DFT results

tetragonal MgSc₂Cu [P4/mmm] by PBEsol -> atomic volume 19.8 Å^3/atom
kotulskite (palladium monotelluride) [P6₃/mmc], +2.4% uniaxial strain parallel to [11̄00] by r²SCAN+rVV10 -> atomic volume 21.6 Å^3/atom; vs measured: unstrained PdTe (P63/mmc): volume 21.17 Å³/atom (diffraction)
ZrNi4Ag [F-43m] by r²SCAN+SOC -> atomic volume 13.0 Å^3/atom
monoclinic Na₂LaBiTe₄ [P2/m] by PBEsol -> atomic volume 32.8 Å^3/atom